## wurtzite indium arsenide [P63mc]
PET-OMAD-S (machine-learned potential) results
G_VRH: 24.31 GPa
E_Hill: 63.16 GPa
c11: 86.51 GPa
c12: 39.99 GPa
c13: 29.89 GPa
c33: 98.68 GPa
experiment: InAs (F-43m): shear modulus = 30.5 GPa (isotropic average), Young's modulus = 74 GPa

## PdNiGeSi [Pm]
MACE-MPA-0 (machine-learned potential) results
G_VRH: 55.91 GPa
E_Hill: 146.9 GPa

## K2PdC2 [P-3m1], in the Rb2PdC2 lattice
GGA-PBEsol results
G_VRH: 13.79 GPa
E_Hill: 35.40 GPa
c11: 26.23 GPa
c12: 7.77 GPa
c13: 5.72 GPa

## Ag9InBi2 [P-6m2]
PET-OMAD-S (machine-learned potential) results
G_VRH: 17.04 GPa
E_Hill: 47.88 GPa
c11: 109.9 GPa
c12: 74.07 GPa
c13: 64.85 GPa
c33: 130.6 GPa

## h-scandium nitride
GGA-PBE results
G_VRH: 69.78 GPa
E_Hill: 182.9 GPa
ν_VRH: 0.310
speed of sound (longitudinal, polycrystalline): 8.394 km s⁻¹
polycrystalline transverse sound velocity: 4.400 km s⁻¹

## RuTe2 (ruthenium ditelluride) [Pa-3]
GGA-PBE results
G_VRH: 76.81 GPa
E_Hill: 188.0 GPa
c11: 245.0 GPa
c12: 47.48 GPa
c44: 64.87 GPa
ν_VRH: 0.224

## LuAuPF [R3m]
PET-MAD-S 1.6 (machine-learned potential) results
G_VRH: 46.84 GPa
E_Hill: 127.4 GPa
c11: 269.1 GPa
c12: 178.9 GPa
c13: 68.46 GPa
c33: 229.6 GPa

## TiWGe2Si2 [C2]
MACE-MPA-0 (machine-learned potential) results
G_VRH: 116.3 GPa
E_Hill: 285.6 GPa
ν_VRH: 0.228
speed of sound (longitudinal, polycrystalline): 6.337 km s⁻¹
polycrystalline transverse sound velocity: 3.763 km s⁻¹
elastic Debye temperature θD: 507.7 K

## Sc2O2Se [I4/mmm]
MACE-MPA-0 (machine-learned potential) results
G_VRH: 30.00 GPa
E_Hill: 80.54 GPa
c11: 213.3 GPa
c12: 47.03 GPa
c13: 29.46 GPa
c33: 144.8 GPa

## Ga4SnO8 [C2/m]
MACE-MPA-0 (machine-learned potential) results
G_VRH: 62.21 GPa
E_Hill: 162.0 GPa
ν_VRH: 0.302
speed of sound (longitudinal, polycrystalline): 6.272 km s⁻¹
polycrystalline transverse sound velocity: 3.339 km s⁻¹
elastic Debye temperature θD: 484.7 K

## In3P2As [Imm2]
GFN1-xTB (tight binding) results
G_VRH: 20.51 GPa
E_Hill: 55.44 GPa
ν_VRH: 0.352
Vickers hardness HV from an empirical formula: 3.096 GPa
speed of sound (longitudinal, polycrystalline): 4.264 km s⁻¹
polycrystalline transverse sound velocity: 2.039 km s⁻¹

## IrCo2NiSi4 [Pm]
MACE-MPA-0 (machine-learned potential) results
remark: doubtful: it relaxed to a cell whose proportions differ from the given one's by over 8%
G_VRH: 77.61 GPa
E_Hill: 203.6 GPa

## zinc-blende gallium phosphide [F-43m]
PET-OMat-S (machine-learned potential) results
G_VRH: 49.59 GPa
E_Hill: 122.0 GPa
c11: 121.9 GPa
c12: 51.75 GPa
c44: 62.53 GPa
ν_VRH: 0.230
experiment: shear modulus = 56.5 GPa, Young's modulus = 140 GPa, C11 = 141.4 GPa (single crystal, 300 K), C12 = 62.03 GPa, C44 = 70.47 GPa (single crystal, 300 K), Poisson's ratio = 0.31 (single crystal)

## YZnGaO4 [R3m]
SevenNet-0 (machine-learned potential) results
G_VRH: 51.26 GPa
E_Hill: 137.8 GPa
c11: 210.0 GPa
c12: 112.7 GPa
c13: 120.9 GPa
c33: 201.2 GPa

## MnFePt6 [I4/mmm]
MACE-MPA-0 (machine-learned potential) results
G_VRH: 93.79 GPa
E_Hill: 249.4 GPa
ν_VRH: 0.330
speed of sound (longitudinal, polycrystalline): 4.577 km s⁻¹
polycrystalline transverse sound velocity: 2.307 km s⁻¹
elastic Debye temperature θD: 311.6 K

## Pd4Ni2Ge3 [Amm2]
PET-OMat-S (machine-learned potential) results
G_VRH: 36.58 GPa
E_Hill: 101.7 GPa

## K2BiSbTe4 [C2/m]
GGA-PBEsol results
G_VRH: 15.98 GPa
E_Hill: 40.29 GPa
ν_VRH: 0.261
speed of sound (longitudinal, polycrystalline): 3.024 km s⁻¹
polycrystalline transverse sound velocity: 1.720 km s⁻¹

## ScBN2 [P4/mmm]
PET-OMAD-S (machine-learned potential) results
G_VRH: 166.5 GPa
E_Hill: 403.5 GPa
c11: 541.7 GPa
c12: 20.47 GPa
c13: 140.1 GPa
c33: 414.0 GPa

## La2Ni8ZnGa [P-6m2]
MACE-MPA-0 (machine-learned potential) results
G_VRH: 50.98 GPa
E_Hill: 134.1 GPa
c11: 178.8 GPa
c12: 89.69 GPa
c13: 82.31 GPa
c33: 229.1 GPa

## NaCl-type barium oxide
PET-OMat-S+D3(BJ) (machine-learned potential) results
G_VRH: 38.69 GPa
E_Hill: 99.84 GPa
c11: 140.3 GPa
c12: 48.89 GPa
c44: 34.60 GPa
ν_VRH: 0.290
experiment: shear modulus = 36 GPa (cubic, single crystal, 298 K, Hill average from single-crystal moduli), C11 = 121 GPa (rocksalt), C12 = 50 GPa (experimental value quoted from Madelung's handbook), C44 = 35.5 GPa (single crystal, 293 K, ultrasonic), Poisson's ratio = 0.297 (rock salt, 298 K, adiabatic, Hill average of single-crystal constants, ultrasonic pulse)

## RbLiS [P63/mmc], on the lattice of KLiS
r²SCAN results
G_VRH: 24.48 GPa
E_Hill: 61.63 GPa
c11: 75.54 GPa
c12: 23.32 GPa
c13: 31.78 GPa

## SmY [P63/mmc]
MACE-MPA-0 (machine-learned potential) results
remark: not the ground state
G_VRH: 25.28 GPa
E_Hill: 62.79 GPa
c11: 75.02 GPa
c12: 25.08 GPa
c13: 20.95 GPa
c33: 81.16 GPa

## wurtzite aluminum nitride
PET-OMAD-S (machine-learned potential) results
G_VRH: 117.0 GPa
E_Hill: 292.1 GPa
c11: 370.1 GPa
c12: 130.8 GPa
c13: 93.83 GPa
c33: 362.1 GPa
experiment: shear modulus = 135 GPa (isotropic average of measured elastic constants), Young's modulus = 310 GPa (ceramic, 99.8% pure), C11 = 410.5 GPa (single crystal, ultrasonic pulse-echo), C12 = 149 GPa (wurtzite, 298 K), C13 = 98.9 GPa (single crystal, 300 K), C33 = 395 GPa (hexagonal, single crystal, 298 K)

## Ta4HfC5 [C2/m]
PET-OMAD-S (machine-learned potential) results
G_VRH: 160.6 GPa
E_Hill: 406.9 GPa
experiment: Ta0.8Hf0.2C (alloy, Fm-3m): Young's modulus = 484 GPa (nanoindentation)

## Al4PAs3 [Cm]
GFN1-xTB (tight binding) results
G_VRH: 30.57 GPa
E_Hill: 79.77 GPa
ν_VRH: 0.305
Vickers hardness HV from an empirical formula: 4.615 GPa
speed of sound (longitudinal, polycrystalline): 5.575 km s⁻¹
polycrystalline transverse sound velocity: 2.953 km s⁻¹

## ordered Sc0.5In0.5N [P3m1]
PET-OMAD-S (machine-learned potential) results
G_VRH: 46.85 GPa
E_Hill: 126.4 GPa
c11: 219.1 GPa
c12: 120.9 GPa
c13: 101.5 GPa
c33: 180.7 GPa

## ordered GaTe0.25Se0.25S0.5 [P3m1]
PET-OMat-S+D3(BJ) (machine-learned potential) results
G_VRH: 19.52 GPa
E_Hill: 48.42 GPa
c11: 89.17 GPa
c12: 23.88 GPa
c13: 11.16 GPa
c33: 37.70 GPa

## Pd3Fe [Pm-3m], in the Ni3Fe lattice
EAM (force field) results
G_VRH: 97.71 GPa
E_Hill: 275.2 GPa
c11: 548.0 GPa
c12: 477.2 GPa
c44: 187.1 GPa
ν_VRH: 0.408

## B2 cobalt aluminide [Pm-3m]
EAM (force field) results
G_VRH: 30.34 GPa
E_Hill: 84.51 GPa
c11: 140.6 GPa
c12: 126.8 GPa
c44: 71.42 GPa
ν_VRH: 0.393
experiment: Young's modulus = 300 GPa (B2, 250 K)

## CoAg [P2/m]
MACE-MPA-0 (machine-learned potential) results
G_VRH: 45.28 GPa
E_Hill: 121.5 GPa
ν_VRH: 0.342
speed of sound (longitudinal, polycrystalline): 4.451 km s⁻¹
polycrystalline transverse sound velocity: 2.184 km s⁻¹
elastic Debye temperature θD: 298.8 K

## Co3Ag3Sn2 [Pmm2]
MACE-MPA-0 (machine-learned potential) results
G_VRH: 30.94 GPa
E_Hill: 83.01 GPa
ν_VRH: 0.342
speed of sound (longitudinal, polycrystalline): 3.693 km s⁻¹
polycrystalline transverse sound velocity: 1.812 km s⁻¹
elastic Debye temperature θD: 239.2 K

## Sn5Si [P-3m1]
GGA-PBEsol results
G_VRH: 22.92 GPa
E_Hill: 58.86 GPa
c11: 78.51 GPa
c12: 33.33 GPa
c13: 25.19 GPa
c33: 84.40 GPa